Computed values

* triclinic Al4SeS5 (P1): PET-OMAD-S+D3(BJ) (machine-learned potential) Hill-averaged shear modulus GH 25.93 GPa, aggregate Young's modulus Y (VRH) 63.96 GPa, highest Γ-point phonon frequency of the simulation cell 504.5 1/cm, ΔH_mix relative to Al2Se3 (Cc) and Al2S3 (Cc) 4.064 meV per atom, Poisson's ratio (Voigt–Reuss–Hill average) 0.233, speed of sound (longitudinal, polycrystalline) 5.183 km/s
* Pd2AgGa (I4/mmm): PET-OMat-S (machine-learned potential) incompressibility 134 GPa
* Ag2CdSiS4 (Pmn21), +0.8% biaxial strain in the (010) plane: r²SCAN mean atomic volume 22.4 Å3/atom
* monoclinic Li3Cs2I5 (C2/m), under 4 GPa pressure: PET-MAD-S 1.6 (machine-learned potential) mean atomic volume 31.9 Å3/atom
* BaVPO6 (P312): PET-OMAD-S (machine-learned potential) incompressibility 118 GPa
* trigonal TiSn2S2Se4 (P-3m1), +3% equibiaxial strain in (0001): rVV10 (remark: without LO-TO splitting) maximum zone-center phonon frequency (no LO-TO splitting) 246 1/cm
* rhombohedral Bi2BaO4 (R-3m): SevenNet-0+D3(BJ) (machine-learned potential) C44 1.05 GPa, Poisson's ratio (Voigt–Reuss–Hill average) 0.441
* rhombohedral Rh3Mg3Ge (R-3m): GGA-PBEsol E_form -0.51 eV per atom
* rhombohedral AlGeTe (R-3m): DFT-LDA reciprocal of the direction-averaged inverse hole effective mass 0.185 mₑ
* trigonal Hg6S5Te (P3m1): HSE calculated band gap 0.00 eV
* rhombohedral AlGaS3 (R32): r2SCAN+D3(BJ) E_form -1.02 eV per atom
* scheelite-type LuVO4 (I41/a), +1.5% shear strain between [100] and [001]: HSE calculated band gap 4.17 eV; vs lab value: unstrained LuVO4 (I41/amd): band gap 3.79 eV (normal-incidence reflectance maximum)
* monoclinic AgPdZn3 (C2/c): r²SCAN E_form -0.24 eV per atom
* monoclinic PtSiS3 (C2/m): DFT-LDA reciprocal of the direction-averaged inverse hole effective mass 0.971 mₑ
* tetragonal Zn2AuZr (P4/mmm): r²SCAN theoretical density 10.08 g/cm3, mean nearest-neighbour distance 2.879 Å, lattice parameter along the a axis 4.071 Å, unit-cell parameter c 4.163 Å, mean Zn-site bond distance (CN = 12) 2.901 Å
* rhombohedral Al5P2As2Sb (R3m): WC calculated band gap 0.27 eV